compound; space group; functional; result; expt.
vanadium diboride (VB₂); P6₃/mmc; r²SCAN; bulk modulus 275 GPa; VB2 (P6/mmm): bulk modulus 262 GPa (high-pressure X-ray diffraction)
La₂Ti₂Ge₂O₁₁; Cm; r²SCAN; "density 5.83 g/cm³; energy above competing phases 55 meV/atom; cohesive energy 6.25 eV/atom"; -
K3CuO3; Cmcm; r²SCAN; "largest atomic moment 0.78 μB; magnetisation 0.00 T; lead of parallel spins over the best other order -2 meV per magnetic atom"; -
BaGaSn; P6₃mc; r²SCAN; net moment 0.00 μB per atom; -